Computed values

formula & symmetry & lab value & method & remark & result \\
\hline
CoTe & P63/mmc & - & r2SCAN+rVV10 & - & largest local moment 1.49 Bohr magnetons; J_s 0.00 T; magnitude of the spin polarisation P at the Fermi energy 0.0 %; energy of the lowest non-ferromagnetic order relative to the ferromagnetic state -15 meV per magnetic atom \\
Mn4Fe11Ga5 & I4/m & - & r2SCAN & - & largest local moment 3.47 Bohr magnetons; J_s 1.97 T; magnitude of the spin polarisation P at the Fermi energy 63 %; energy of the lowest non-ferromagnetic order relative to the ferromagnetic state 17 meV per magnetic atom \\
LaMnC & P4_2/nnm & - & r2SCAN & - & largest local moment 3.02 Bohr magnetons; J_s 0.00 T; magnitude of the spin polarisation P at the Fermi energy 0.0 %; energy of the lowest non-ferromagnetic order relative to the ferromagnetic state -29 meV per magnetic atom \\
β-Mn2V2O7 & - & Mn2V2O7 (alpha, triclinic, P-1): ordered moment = 5.19 μB (single crystal, for Mn, 4 K, single-crystal neutron diffraction refinement) & r2SCAN+U+rVV10 & - & largest local moment 4.11 Bohr magnetons; J_s 0.84 T; energy of the lowest non-ferromagnetic order relative to the ferromagnetic state 1 meV per magnetic atom \\
Fe(OH)3 & Pc & - & r2SCAN+U+rVV10 & - & largest local moment 4.05 Bohr magnetons; J_s 0.00 T; energy of the lowest non-ferromagnetic order relative to the ferromagnetic state -52 meV per magnetic atom \\
NiV3S6 & C2/c & - & r2SCAN & - & largest local moment 1.47 Bohr magnetons; J_s 0.21 T; magnitude of the spin polarisation P at the Fermi energy 100 % \\
NaCrF4 & P21/c & - & r2SCAN & - & largest local moment 2.34 Bohr magnetons; J_s 0.00 T; energy of the lowest non-ferromagnetic order relative to the ferromagnetic state -5 meV per magnetic atom \\
T′-La2CuO4 & - & La2CuO4 (Cmce): ordered moment = 0.48 μB (for Cu, antiferromagnetic Néel state) & HSE06 & - & largest local moment 0.65 Bohr magnetons; J_s 0.00 T \\
CaCu2F7 & C2/c & - & r2SCAN & - & largest local moment 1.04 Bohr magnetons; J_s 0.00 T; magnitude of the spin polarisation P at the Fermi energy 0.0 % \\
Ba5Mn6C2P6 & I4/mmm & - & r2SCAN & - & largest local moment 3.75 Bohr magnetons; J_s 0.00 T; magnitude of the spin polarisation P at the Fermi energy 0.0 %; energy of the lowest non-ferromagnetic order relative to the ferromagnetic state -417 meV per magnetic atom \\
RbCr2Cl5 & Cmmm & - & r2SCAN+U+rVV10 & - & largest local moment 3.41 Bohr magnetons; J_s 0.00 T; energy of the lowest non-ferromagnetic order relative to the ferromagnetic state -56 meV per magnetic atom \\
NaMnF3 & Pnma & - & PBE & - & largest local moment 4.15 Bohr magnetons; J_s 0.00 T; energy of the lowest non-ferromagnetic order relative to the ferromagnetic state -56 meV per magnetic atom \\
VCrIr6 & Fm-3m & - & PBEsol & - & largest local moment 1.57 Bohr magnetons; J_s 0.15 T; magnitude of the spin polarisation P at the Fermi energy 37 %; energy of the lowest non-ferromagnetic order relative to the ferromagnetic state 89 meV per magnetic atom \\
ScFe3B2 & P6/mmm & - & r2SCAN & - & largest local moment 1.88 Bohr magnetons; J_s 0.85 T; magnitude of the spin polarisation P at the Fermi energy 54 %; energy of the lowest non-ferromagnetic order relative to the ferromagnetic state 22.2 meV per magnetic atom \\
Ag2NiCoF6 & P21/c & - & PBE & - & largest local moment 2.50 Bohr magnetons; J_s 0.00 T; energy of the lowest non-ferromagnetic order relative to the ferromagnetic state -93 meV per magnetic atom \\
Ni2In-type MnNiSi & - & MnNiSi (phase not stated): saturation moment per atom = 0.837 μB (4.2 K, at 21.6 kOe) & r2SCAN+rVV10 & - & largest local moment 3.39 Bohr magnetons; J_s 0.00 T; magnitude of the spin polarisation P at the Fermi energy 0.0 %; energy of the lowest non-ferromagnetic order relative to the ferromagnetic state -24 meV per magnetic atom \\
Ca2Tb3GeSi2 & Cmcm & - & r2SCAN & 4f moments left out & largest local moment 0.07 Bohr magnetons; J_s 0.05 T; magnitude of the spin polarisation P at the Fermi energy 14 %; energy of the lowest non-ferromagnetic order relative to the ferromagnetic state 27 meV per magnetic atom \\
Rb2AgFeF6 & Fm-3m & - & r2SCAN & - & largest local moment 3.99 Bohr magnetons; J_s 0.00 T; energy of the lowest non-ferromagnetic order relative to the ferromagnetic state -9 meV per magnetic atom \\
KVTcO5 & C2/c & - & r2SCAN+U & - & largest local moment 1.28 Bohr magnetons; J_s 0.00 T; energy of the lowest non-ferromagnetic order relative to the ferromagnetic state -268 meV per magnetic atom \\
CuF3 & R-3c & - & PBE & - & largest local moment 0.85 Bohr magnetons; J_s 0.00 T; energy of the lowest non-ferromagnetic order relative to the ferromagnetic state -117 meV per magnetic atom \\
CaCo4O5 & Pnnm & - & r2SCAN+U & - & largest local moment 2.48 Bohr magnetons; J_s 0.00 T; energy of the lowest non-ferromagnetic order relative to the ferromagnetic state -40.5 meV per magnetic atom \\
SrGdVO4 & I4mm & - & r2SCAN & the magnetic order is undecided & largest local moment 6.83 Bohr magnetons; J_s 0.00 T; magnitude of the spin polarisation P at the Fermi energy 0.0 % \\
delafossite AgFeO2 & R-3m & - & r2SCAN+U & - & largest local moment 4.00 Bohr magnetons; J_s 0.00 T \\
Ca2Fe(CN)2 & C2/m & - & r2SCAN & the magnetic order is undecided & largest local moment 1.98 Bohr magnetons; J_s 0.21 T; magnitude of the spin polarisation P at the Fermi energy 10 %; energy of the lowest non-ferromagnetic order relative to the ferromagnetic state 4 meV per magnetic atom \\
AgMgO2 & P4_2/mmc & - & r2SCAN & - & largest local moment 0.36 Bohr magnetons; J_s 0.00 T; energy of the lowest non-ferromagnetic order relative to the ferromagnetic state -45 meV per magnetic atom \\
Li2MnTeSe & I2_12_12_1 & - & r2SCAN & - & largest local moment 4.25 Bohr magnetons; J_s 0.00 T; energy of the lowest non-ferromagnetic order relative to the ferromagnetic state -80.8 meV per magnetic atom \\
Mn2In4O9 & Cm & - & r2SCAN+U & - & largest local moment 3.25 Bohr magnetons; J_s 0.00 T; energy of the lowest non-ferromagnetic order relative to the ferromagnetic state -52.3 meV per magnetic atom \\
Li5Cr2O7 & C2/c & - & r2SCAN+U+rVV10 & - & largest local moment 1.64 Bohr magnetons; J_s 0.00 T; energy of the lowest non-ferromagnetic order relative to the ferromagnetic state -2 meV per magnetic atom \\
Rb4Ni3Cl10 & I4/mmm & - & r2SCAN & - & largest local moment 1.55 Bohr magnetons; J_s 0.00 T; energy of the lowest non-ferromagnetic order relative to the ferromagnetic state -177 meV per magnetic atom \\
UZrN2 & R-3m & - & HSE06 & - & largest local moment 1.72 Bohr magnetons; J_s 0.49 T; energy of the lowest non-ferromagnetic order relative to the ferromagnetic state 22 meV per magnetic atom \\
K3U4O12 & R-3m & - & r2SCAN+U & - & largest local moment 0.92 Bohr magnetons; J_s 0.00 T; energy of the lowest non-ferromagnetic order relative to the ferromagnetic state -12 meV per magnetic atom \\
NaBaCo2O4 & I-4 & - & r2SCAN+U & - & largest local moment 2.80 Bohr magnetons; J_s 0.10 T; energy of the lowest non-ferromagnetic order relative to the ferromagnetic state -71 meV per magnetic atom \\